According to MS2, ScVNb2O8 (C222) (on the lattice of ScAlNb2O8) has a net moment of 0.2 μB/atom.
At the DFT-PBE level, Co₃NiSiGe (Pm, monoclinic) (+3% biaxial strain in the (010) plane) shows a net moment of 0.3 μB/atom.
At the DFT-PBE level, the Mg-Co-Au compound MgCoAu (Amm2, orthorhombic) (at 5 GPa) shows a net moment of 0.5 μB/atom.
According to DFT (r2SCAN), the thallium nickel iron fluoride Tl₂NiFeF₇ (Imma, orthorhombic) has a net moment of 0.3 μB/atom.
According to hybrid DFT (HSE06), the copper cadmium tin oxide Cu₂CdSnO₄ (P3̄m1, trigonal) (-0.75% biaxial strain in the (0001) plane) has a net moment of 0.1 μB/atom.
At the WC level, the Re-Co-Cu-Pb compound ReCoCuPb (F4̄3m, cubic) (on the lattice of MnCoCuPb) shows a net moment of 0.6 μB/atom.
According to DFT-PBEsol, CoBC (P6̄m2, hexagonal) (at 1.5 GPa) has a net moment of 0.5 μB/atom.
At the DFT-PBE level, the Fe-Co-Pt-Ni compound FeCoPtNi (Pmmm, orthorhombic) (+1% biaxial strain in the (001) plane) shows a net moment of 1.4 μB/atom. In the lab, unstrained Fe0.25Co0.25Ni0.25Pt0.25 (alloy, Fm-3m) shows a saturation moment per atom of 1.456 μB (50 K, isothermal magnetization curve).
According to DFT (LDA), VSeTe (P-3m1) has a net moment of 0.3 μB/atom.
According to PBE+U, Li5VO5 (C2/c) has a net moment of 0.0 μB/atom.
At the DFT (r2SCAN) level, the Fe-Co-Au compound Fe₂Co₃Au₃ (P4mm, tetragonal) shows a net moment of 1.5 μB/atom.
According to PBE+U, the strontium rhenium chromium oxide Sr₃ReCrO₇ (I4mm, tetragonal) has a net moment of 0.0 μB/atom.